DFT results

BaIr2Ga5 in Immm, on the lattice of BaNi2Ga5 / GGA-PBEsol / Debye temperature from elastic constants 251.7 K
Ga2Se3S2 in Cm / r²SCAN / Debye temperature from elastic constants 265.5 K
Si4CGe3 in P3m1 / GGA-PBEsol / Debye temperature from elastic constants 454.8 K
Be2Sn2P3Sb in C2, keeping the Be2Sn2P3As lattice / r²SCAN / Debye temperature from elastic constants 398.1 K
Li2Nb2Se3S in P3m1 / r²SCAN / Debye temperature from elastic constants 390.9 K
Ge13C in Imm2 / PET-OMAD-S (machine-learned potential) / Debye temperature from elastic constants 332.1 K
NaAg2VS3Se in Cm / r²SCAN / Debye temperature from elastic constants 127.1 K
Cs2LuScSe4 in R-3m / GGA-PBEsol / Debye temperature from elastic constants 225.2 K
CsLiTeBr4Cl2 in C2 / GGA-PBEsol / Debye temperature from elastic constants 114.5 K
InPS2Se2 in P1 / GGA-PBEsol / Debye temperature from elastic constants 192.5 K
ordered Sn0.75Si0.25O2 in C222 / r²SCAN / Debye temperature from elastic constants 494.8 K
V2Mo5 in C2/m / HSE / Debye temperature from elastic constants 474.3 K
perovskite magnesium metagermanate / GGA-PBEsol / Debye temperature from elastic constants 747.1 K
Ga2B3As3Sb2 in Imm2 / PET-OMat-S (machine-learned potential) / Debye temperature from elastic constants 309.2 K
B2PAs in I-42d / HSE / Debye temperature from elastic constants 856.8 K
RuRhNi2Cu8 in I4/mmm / r²SCAN / Debye temperature from elastic constants 366.5 K
barium manganese tungstate (Ba2MnWO6) in I4/mmm / r²SCAN (remark: not the ground state) / Debye temperature from elastic constants 418.1 K
Ir2PtNi in Cmcm / MACE-MPA-0 (machine-learned potential) / Debye temperature from elastic constants 352.3 K
Mg3ZnSe3Te in Pmm2 / GGA-PBEsol / Debye temperature from elastic constants 230.2 K
InAl2BAs4 in Cm / MACE-MPA-0 (machine-learned potential) / Debye temperature from elastic constants 298.6 K
K2PdS2 in Cmc2_1 / PET-OMAD-S (machine-learned potential) / Debye temperature from elastic constants 237.1 K
zinc metastannate (ZnSnO3) in R32 / GGA-PBEsol / Debye temperature from elastic constants 430.2 K
Ta2Mn in I4/mmm / GGA-PBEsol / Debye temperature from elastic constants 346.5 K
TiZrW2C4 in P2/m / GGA-PBEsol / Debye temperature from elastic constants 673.0 K
Cs4Mg2SnSi in Amm2 / r²SCAN / Debye temperature from elastic constants 117.4 K
VMo6Cr in Cmmm / HSE / Debye temperature from elastic constants 485.9 K
ZrCo2Al in Fm-3m, on the lattice of ZrCo2Ga / r²SCAN / Debye temperature from elastic constants 503.2 K
nickel monosilicide (NiSi) in C2/m / GGA-PBEsol / Debye temperature from elastic constants 566.5 K; vs experiment: NiSi (Pnma): Debye temperature = 497 K (single crystal, calorimetric, T^3 term of the low-temperature specific heat)
Nb3Pd4Si4 in Immm / GGA-PBEsol / Debye temperature from elastic constants 402.8 K
Zr3SiP in Cmcm / GGA-PBEsol / Debye temperature from elastic constants 346.4 K
table salt (NaCl) in R3m / GGA-PBEsol / Debye temperature from elastic constants 128.4 K; vs experiment: NaCl (Fm-3m): Debye temperature = 281 K (298 K, calorimetric, room temperature fit)
Pd2AgSn in P4/mmm, keeping the Pd2CuSn lattice / GGA-PBEsol / Debye temperature from elastic constants 315.8 K